{"compound": "PtNi₃Ge₄", "space_group": "#6", "system": "(100) biaxial strain, ε_∥ = +2.25%, ε_⊥ = 0", "method": "PBEsol", "electronic DOS in a window of about ±0.2 eV centered on the Fermi energy [states/eV per atom]": 0.361, "⟨σ_∥⟩ (tension positive) [GPa]": 6.481}
{"compound": "NiBr3", "space_group": "R-3", "system": "on the lattice of CrBr3", "method": "LDA", "max. atomic spin moment m_s [μB]": 0.595}
{"compound": "ordered Ga₀.₅Al₀.₅P", "space_group": "#160", "method": "PBEsol", "wavenumber of the lowest-lying optical phonon at the Brillouin zone centre (negative if imaginary) [cm⁻¹]": 89.92}
{"compound": "matlockite-type SrFBr", "space_group": "P4/nmm", "system": "-1% uniaxial strain along [110]", "method": "PBE", "remark": "without LO-TO splitting", "highest-frequency Γ mode without LO–TO splitting [cm⁻¹]": 280}
{"compound": "ScAlAs₂", "space_group": "#156", "method": "PET-OMat-S (machine-learned potential)", "formation enthalpy [eV per atom]": -0.62}
{"compound": "SnTiS₂Se₂", "space_group": "#156", "system": "biaxially strained by +0.5% in the (0001) plane", "method": "LDA", "computed band gap [eV]": 0.00}
{"compound": "GaB2As2Sb", "space_group": "P3m1", "method": "LDA", "second-order elastic constant C33 [GPa]": 240.6, "second-order elastic constant C44 [GPa]": 65.52, "Poisson's ratio (Voigt–Reuss–Hill average)": 0.208, "calculated Vickers hardness (empirical relation) [GPa]": 11.12, "speed of sound (longitudinal, polycrystalline) [km/s]": 5.926, "shear sound speed (polycrystalline) [km/s]": 3.597}
{"compound": "GaBNP", "space_group": "#187", "system": "(0001) biaxial strain, ε_∥ = +1%, ε_⊥ = 0", "method": "r2SCAN+rVV10", "hole conductivity effective mass (directional harmonic mean) [m_e]": 0.279}
{"compound": "MgB2H8", "system": "sheet", "method": "LDA", "wavenumber of the lowest-lying optical phonon at the Brillouin zone centre (negative if imaginary) [cm⁻¹]": -447.7}
{"compound": "YNi₂B₂C (yttrium nickel borocarbide)", "space_group": "#139", "system": "biaxially strained by +3% in the (110) plane", "method": "LDA", "electronic DOS in a window of about ±0.2 eV centered on the Fermi energy [states/eV per atom]": 0.490}
{"compound": "HfMoSe₄", "space_group": "#115", "method": "PW91", "computed band gap [eV]": 0.00}
{"compound": "V₂TaMoP₄", "space_group": "#187", "method": "MACE-MPA-0 (machine-learned potential)", "volume per atom [Å^3/atom]": 14.2}
{"compound": "ordered Cs₁.₅K₀.₅AgAs", "space_group": "#6", "method": "PET-OMat-S (machine-learned potential)", "bulk modulus [GPa]": 13}
{"compound": "BaHfS3", "space_group": "Pm-3m", "method": "MACE-MPA-0 (machine-learned potential)", "formation enthalpy [eV per atom]": -1.82}
{"compound": "HfSe₂ (hafnium(IV) selenide)", "space_group": "#14", "system": "(100) biaxial strain, ε_∥ = +2%, ε_⊥ = 0", "experiment": "unstrained HfSe2 (P-3m1): band gap = 1.1 eV", "method": "HSE06@PBE", "computed band gap [eV]": 1.41}
{"compound": "Au (gold)", "space_group": "#225", "experiment": "volume = 16.96 Å³/atom (diffraction)", "method": "PBEsol", "volume per atom [Å^3/atom]": 17.2}